DFT results

Task: estimate the PET-OMAD-S+D3(BJ) (machine-learned potential) result for ordered Si₀.₅Ge₀.₅C (#115).
Answer: volume 10.9 Å³/atom

Q: What does PET-OMAD-S (machine-learned potential) give for Zn₃CdSeTe₃ (#160)?
A: The volume is 28.0 Å³/atom.

Q: What does MACE-MPA-0 (machine-learned potential) give for SnAgLu (#186)?
A: The volume is 23.0 Å³/atom.

Task: estimate the SevenNet-l3i5 (machine-learned potential) result for Li2SrO2 (P-3m1).
Answer: volume 12.4 Å³/atom

Q: What does PET-OMAD-S (machine-learned potential) give for V2GeSn (Pmm2)?
A: The volume is 18.8 Å³/atom.

Task: estimate the PET-OMat-S (machine-learned potential) result for Cd₂Si₂As₃N (#5).
Answer: volume 21.0 Å³/atom

Task: estimate the DFT-PBEsol result for delafossite copper(I) gallium oxide (#166) (at 10 GPa).
Answer: volume 10.3 Å³/atom
When CuGaO2 (R-3m) at ambient pressure is measured, the volume is 11.32 Å³/atom (diffraction).

Task: estimate the BEEF-vdW result for In₃ZnPTe₂Se₂ (#1).
Answer: volume 31.2 Å³/atom

Task: estimate the AM05 result for ordered Zn₀.₈Hg₀.₂O (#87).
Answer: volume 10.8 Å³/atom

Q: What does HSEsol+SOC give for ZnPdLa₂As₂O₂ (#115) (-0.8% uniaxial strain along [100])?
A: The volume is 18.1 Å³/atom.

Task: estimate the DFT (LDA) result for SnMgPAs (#24).
Answer: volume 25.4 Å³/atom

Task: estimate the DFT (r2SCAN) result for NiRh4Al5 (P4/m).
Answer: volume 13.0 Å³/atom

Task: estimate the DFT-PBEsol result for ordered Hg₀.₂₅Zn₀.₇₅Se (#215).
Answer: volume 23.8 Å³/atom

Task: estimate the PET-OMAD-S (machine-learned potential) result for NiAs-type aluminium arsenide.
Answer: volume 18.0 Å³/atom
In experiments on AlAs (F-43m), the volume is 22.67 Å³/atom (diffraction).

Task: estimate the DFT-PBEsol result for Zn₃AsCl₃ (#6).
Answer: volume 25.0 Å³/atom

Task: estimate the GAM result for Ta₂HfCN₂ (#71).
Answer: volume 11.2 Å³/atom